When the (11-20) surface plane of GaBN$_2$ in P3m1 (t$_{film}$ = 8.6 Å) is calculated with DFT (PBEsol), the IP is 5.2 eV. When CdS (P63mc) is measured, the ionisation energy is 7.26 eV (photoemission). We ran PBE0@PBE on the (10-10) surface plane of wurtzite cadmium monosulfide (t$_{film}$ = 10.9 Å) and found that its IP is 7.0 eV. We ran r²SCAN+D3(BJ) on a two-dimensional structure of HfSn$_3$S$_8$ in C2/m (1 layer thick) and found that its IP is 6.9 eV. We ran PBE+U+D3(BJ) on the (110) surface plane of Na$_3$Cu$_2$F$_5$ in I4/mmm (t$_{film}$ = 9.5 Å) and found that its IP is 4.5 eV. We ran revTPSS on a (110) surface slab of YScN$_2$ (slab thickness ca. 10 Å, Miller indices {100} referred to the underlying cubic lattice) and found that its IP is 3.1 eV. We ran r²SCAN+rVV10 on a sheet of SnGeSeTe in Pm (2 layers) (remark: doubtful) and found that its IP is 4.2 eV. We ran PBE0@PBE on an atomically thin sheet of ordered InTe<sub>0.25</sub>Se<sub>0.25</sub>S<sub>0.5</sub> in Cm, monoclinic (2 monolayers) (remark: doubtful) and found that its IP is 6.5 eV. When the (010) surface plane of Bi$_3$SbS$_2$Te$_4$ in Cm (t$_{film}$ = 8.4 Å) is calculated with PBE+D4, the IP is 4.6 eV. We ran DFT (PBEsol) on the (110) surface plane of Cs$_2$SnBr$_2$I$_4$ in Imm2 (t$_{film}$ = 13.2 Å) and found that its IP is 5.7 eV. We ran HSE06@PBE on a two-dimensional structure of BiSbSeTe$_2$ in R3m (1 layer thick) (remark: doubtful) and found that its IP is 5.4 eV. We ran DFT (PBEsol) on the (100) surface plane of ordered Si$_{1.5}$Ge$_{0.5}$C in C2 (t$_{film}$ = 14.9 Å) and found that its IP is 5.2 eV. We ran DFT-LDA on a two-dimensional structure of bulk Janus 3R-MoSSe (2-layer-thick film) (remark: doubtful) and found that its IP is 6.0 eV. We ran PBE+D3 on a two-dimensional structure of BiSbTe$_3$ and found that its IP is 5.2 eV. We ran PBE+D3(BJ) on the (11-20) surface of AlGaAs2 in P3m1 (16.0 Å film) and found that its IP is 5.0 eV. When the (10-10) surface of wurtzite SiGe in P63mc (16.9 Å film, hydrogen-capped) is calculated with AM05, the IP is 4.1 eV. We ran rSCAN on the (11-20) surface plane of Ga$_3$P$_2$Sb in P3m1 (t$_{film}$ = 7.9 Å) and found that its IP is 5.2 eV.